Simulation summary

* chalcopyrite CuGaS₂ (space group I4̄2d): r2SCAN meta-GGA theoretical widest gap near the Fermi level 1.251 eV, theoretical gap between filled and empty levels 1.251 eV; vs measured: band gap 2.5 eV (chalcopyrite, 298 K)
* mullite-type Bi₂Al₄O₉, point defect Cr_Bi, 1 out of 4: HSE06 hybrid DFT theoretical widest gap near the Fermi level 3.700 eV, theoretical gap between filled and empty levels 3.700 eV, net spin moment of the cell 3 μB
* ThFeH6 (space group R-3m), neutral O interstitial, 32-atom cell: mBEEF theoretical widest gap near the Fermi level 1.989 eV, theoretical gap between filled and empty levels 1.989 eV
* NaBa3BiO6 (space group R-3c), Cd substituting for Na, 1 in 4: DFT (PBEsol) theoretical widest gap near the Fermi level 1.820 eV, theoretical gap between filled and empty levels 0.000 eV
* Pb₃CdS₄ (space group Imm2): HSE06 hybrid DFT theoretical widest gap near the Fermi level 1.483 eV, theoretical gap between filled and empty levels 1.483 eV
* MgZn7S5Se3 (space group P3m1), neutral Se vacancy (site 2 of 3), 48-atom cell: DSH theoretical widest gap near the Fermi level 2.889 eV, theoretical gap between filled and empty levels 2.889 eV
* wolframite-type NiMoO₄, point defect Re_Mo, 1 out of 4: HSE06 hybrid DFT (remark: not the ground state) theoretical widest gap near the Fermi level 1.585 eV, theoretical gap between filled and empty levels 1.185 eV, net spin moment of the cell 7 μB, largest spin moment on one atom 1.744 μB; vs measured: undoped NiMoO4 (P2/c): band gap 1.7 eV (polycrystal, 295 K, optical reflectance edge)
* BaBe₂ZnB₂O₆F₂ (space group P3̄), point defect Vac_F×, 42-atom supercell: optPBE-vdW theoretical widest gap near the Fermi level 3.554 eV, theoretical gap between filled and empty levels 0.990 eV
* BaScAsO₅ (space group C2/c): HISS theoretical widest gap near the Fermi level 5.772 eV, theoretical gap between filled and empty levels 5.772 eV
* Ga8P5As3 (space group P3m1): GW (G0W0 from r2SCAN) theoretical widest gap near the Fermi level 1.735 eV, theoretical gap between filled and empty levels 1.735 eV
* YCrO₄F (space group C2/m): rSCAN theoretical widest gap near the Fermi level 2.664 eV, theoretical gap between filled and empty levels 2.664 eV
* ZnAu₂F₈ (space group P2₁/c): PBE0 theoretical widest gap near the Fermi level 4.687 eV, theoretical gap between filled and empty levels 4.687 eV
* Al₂Ge₂O₇ (space group P2₁/m): DD-r2SCANH theoretical widest gap near the Fermi level 6.750 eV, theoretical gap between filled and empty levels 6.750 eV
* Sr₃Bi₂Se₆ (space group R3̄m): vdW-DF-cx theoretical widest gap near the Fermi level 0.701 eV, theoretical gap between filled and empty levels 0.701 eV
* ZrS3 (space group P21/m), Mn substituting for S (site 1 of 3), 1 in 24: HSEsol theoretical widest gap near the Fermi level 0.434 eV, theoretical gap between filled and empty levels 0.000 eV, largest spin moment on one atom 4.369 μB; vs measured: undoped ZrS3 (ZrSe3 type, P21/m): optical gap 2.2 eV (optical absorption)
* Fr4TlF5 (space group I4), neutral Fr-on-Tl antisite, 40-atom cell: HLE17 theoretical widest gap near the Fermi level 6.005 eV, theoretical gap between filled and empty levels 6.005 eV
* y-Y₂Si₂O₇, point defect Cd_Y, 1 out of 8: HSE06 hybrid DFT theoretical widest gap near the Fermi level 5.753 eV, theoretical gap between filled and empty levels 0.276 eV, net spin moment of the cell 1 μB, largest spin moment on one atom 0.381 μB
* Ba2F2BrI (space group P4mm), neutral Ba vacancy (site 1 of 2), 24-atom cell: HSE06 hybrid DFT theoretical widest gap near the Fermi level 3.040 eV, theoretical gap between filled and empty levels 1.524 eV, net spin moment of the cell 2 μB, largest spin moment on one atom 1.080 μB
* RbCu₂VS₄ (space group Ama2), point defect Cl_S (next to 2 Cu and 1 V), 1 out of 16: DD-PBE0 theoretical widest gap near the Fermi level 2.269 eV, theoretical gap between filled and empty levels 2.269 eV, net spin moment of the cell 1 μB, largest spin moment on one atom 1.011 μB; vs measured: undoped RbCu2VS4 (Ama2): band gap 1.45 eV (optical measurement)
* chalcopyrite CdSiP₂, point defect Se_Si, 1 out of 8: r2SCAN meta-GGA theoretical widest gap near the Fermi level 0.680 eV, theoretical gap between filled and empty levels 0.680 eV; vs measured: undoped CdSiP2 (I-42d): band gap 2.2 eV
* IrAs3 (space group Im-3), Ru substituting for Ir, 1 in 8: HSE06 hybrid DFT theoretical widest gap near the Fermi level 0.597 eV, theoretical gap between filled and empty levels 0.000 eV
* Al3BP2As2 (space group Pmm2), Sn substituting for Al (next to 4 As), 1 in 12: HSE06 hybrid DFT theoretical widest gap near the Fermi level 1.246 eV, theoretical gap between filled and empty levels 0.000 eV
* MgHgS2 (space group R-3m), I substituting for S, 1 in 14: HSE06 hybrid DFT theoretical widest gap near the Fermi level 1.640 eV, theoretical gap between filled and empty levels 0.000 eV
* RuAl2 (space group Fddd), Se substituting for Ru, 1 in 8: HSE12 theoretical widest gap near the Fermi level 0.375 eV, theoretical gap between filled and empty levels 0.375 eV; vs measured: undoped RuAl2 (Fddd): band gap 0.3 eV (polycrystal, 95% dense, Arrhenius fit of resistivity above 500 K)